First-principles data

Within SevenNet-0 (machine-learned potential), Lu3 S4 Zr1 (space group Pm-3m) is found to have a G_VRH of 19.42 GPa, an aggregate Young's modulus Y (VRH) of 55.31 GPa, an elastic stiffness coefficient c11 of 220.2 GPa, an elastic stiffness coefficient c12 of 72.34 GPa, an elastic stiffness coefficient c44 of 4.20 GPa and a VRH Poisson's ratio of 0.424.
Within GGA-PBEsol, F3 Y1 (space group Pm-3m) is found to have a G_VRH of 30.13 GPa, an aggregate Young's modulus Y (VRH) of 80.03 GPa, an elastic stiffness coefficient c11 of 207.7 GPa, an elastic stiffness coefficient c12 of 12.44 GPa and an elastic stiffness coefficient c44 of 9.81 GPa.
Bi4 Ca1 Mg4 Yb1 (space group C2/m) was studied in SevenNet-0 (machine-learned potential), where its G_VRH equals 10.46 GPa and its aggregate Young's modulus Y (VRH) equals 27.90 GPa.
Br6 Cs2 Se1 (space group Fm-3m) was studied in r²SCAN, where its G_VRH equals 6.78 GPa, its aggregate Young's modulus Y (VRH) equals 17.04 GPa, its elastic stiffness coefficient c11 equals 18.32 GPa, its elastic stiffness coefficient c12 equals 8.34 GPa and its elastic stiffness coefficient c44 equals 8.32 GPa.
ordered Na0.5Li0.5TaO3 (space group R3) was studied in SevenNet-l3i5 (machine-learned potential), where its G_VRH equals 65.16 GPa, its aggregate Young's modulus Y (VRH) equals 161.7 GPa, its elastic stiffness coefficient c11 equals 194.2 GPa, its elastic stiffness coefficient c12 equals 45.51 GPa, its elastic stiffness coefficient c13 equals 63.43 GPa and its elastic stiffness coefficient c33 equals 204.2 GPa.
Co3PtSi4 (space group R3) was studied in GFN1-xTB (tight binding), where its G_VRH equals 50.53 GPa, its aggregate Young's modulus Y (VRH) equals 136.0 GPa, its elastic stiffness coefficient c11 equals 223.5 GPa, its elastic stiffness coefficient c12 equals 124.5 GPa, its elastic stiffness coefficient c13 equals 111.1 GPa and its elastic stiffness coefficient c33 equals 188.3 GPa.
Within GGA-PBEsol, F1 H2 Y1 (space group P4/mmm) is found to have a G_VRH of 20.09 GPa, an aggregate Young's modulus Y (VRH) of 52.82 GPa, an elastic stiffness coefficient c11 of 99.73 GPa, an elastic stiffness coefficient c12 of 3.62 GPa and an elastic stiffness coefficient c13 of 6.33 GPa.
Ag2TaNbO6 (space group R3) was studied in MACE-MPA-0 (machine-learned potential), where its G_VRH equals 39.15 GPa, its aggregate Young's modulus Y (VRH) equals 106.2 GPa, its elastic stiffness coefficient c11 equals 201.9 GPa, its elastic stiffness coefficient c12 equals 103.2 GPa, its elastic stiffness coefficient c13 equals 82.68 GPa and its elastic stiffness coefficient c33 equals 176.9 GPa.
C8 Si5 Ti3 (space group P-4) was studied in PET-OMAD-S (machine-learned potential), where its G_VRH equals 79.66 GPa, its aggregate Young's modulus Y (VRH) equals 209.7 GPa, its elastic stiffness coefficient c11 equals 276.3 GPa, its elastic stiffness coefficient c12 equals 144.3 GPa, its elastic stiffness coefficient c13 equals 151.4 GPa and its elastic stiffness coefficient c33 equals 266.8 GPa.
La3TlC (space group Pm-3m) was studied in PET-MAD-S 1.6 (machine-learned potential), where its G_VRH equals 41.84 GPa, its aggregate Young's modulus Y (VRH) equals 102.6 GPa, its elastic stiffness coefficient c11 equals 125.7 GPa, its elastic stiffness coefficient c12 equals 30.94 GPa, its elastic stiffness coefficient c44 equals 38.50 GPa and its VRH Poisson's ratio equals 0.226.
Within PET-MAD-S 1.6 (machine-learned potential), ordered Hf0.5Ti0.5RuO4 (space group P2/m) is found to have a G_VRH of 92.19 GPa, an aggregate Young's modulus Y (VRH) of 242.4 GPa, a VRH Poisson's ratio of 0.315, a polycrystalline P-wave velocity of 6.996 km/s, a v_t (polycrystal) of 3.637 km/s and a Debye characteristic temperature from elastic data of 544.1 K.
ordered PtNiGe0.5Si1.5 (space group Pm) was studied in PET-OMat-S (machine-learned potential), where its G_VRH equals 62.26 GPa, its aggregate Young's modulus Y (VRH) equals 165.0 GPa, its VRH Poisson's ratio equals 0.325, its polycrystalline P-wave velocity equals 4.956 km/s, its v_t (polycrystal) equals 2.524 km/s and its Debye characteristic temperature from elastic data equals 348.5 K.
Within PET-OMat-S (machine-learned potential), RbCs3BrICl2 (space group P4/mmm) is found to have a G_VRH of 5.27 GPa, an aggregate Young's modulus Y (VRH) of 13.43 GPa, an elastic stiffness coefficient c11 of 22.68 GPa, an elastic stiffness coefficient c12 of 3.17 GPa, an elastic stiffness coefficient c13 of 3.49 GPa and an elastic stiffness coefficient c33 of 24.13 GPa.
hexagonal GaN was studied in AM05, where its G_VRH equals 107.2 GPa, its aggregate Young's modulus Y (VRH) equals 269.1 GPa, its elastic stiffness coefficient c11 equals 338.9 GPa, its elastic stiffness coefficient c12 equals 122.8 GPa and its elastic stiffness coefficient c13 equals 88.59 GPa. Measurements on it find a shear modulus of 123 GPa (isotropic average of measured elastic constants), a Young's modulus of 305 GPa (hexagonal, Voigt average of measured single-crystal stiffnesses), a C11 of 390 GPa (single crystal, 300 K), a C12 of 145 GPa (wurtzite) and a C13 of 106 GPa (single crystal, 300 K).
B2 C2 Hg1 Li1 (space group P-3m1) was studied in MACE-MPA-0 (machine-learned potential) (remark: doubtful: it relaxed to a cell whose proportions differ from the given one's by over 8%), where its G_VRH equals 37.06 GPa, its aggregate Young's modulus Y (VRH) equals 98.52 GPa, its elastic stiffness coefficient c11 equals 385.1 GPa, its elastic stiffness coefficient c12 equals 146.3 GPa, its elastic stiffness coefficient c13 equals 8.74 GPa and its elastic stiffness coefficient c33 equals 75.98 GPa.
Within rev-vdW-DF2, diamond (C) is found to have a G_VRH of 516.9 GPa, an aggregate Young's modulus Y (VRH) of 1110 GPa, an elastic stiffness coefficient c11 of 1048 GPa, an elastic stiffness coefficient c12 of 127.9 GPa and an elastic stiffness coefficient c44 of 558.6 GPa. Experimentally, it has a shear modulus of 533 GPa (diamond, polycrystal, 298 K), a Young's modulus of 1000 GPa (diamond), a C11 of 1076 GPa (diamond, 300 K), a C12 of 125.2 GPa (diamond) and a C44 of 550 GPa (diamond, single crystal, 298 K).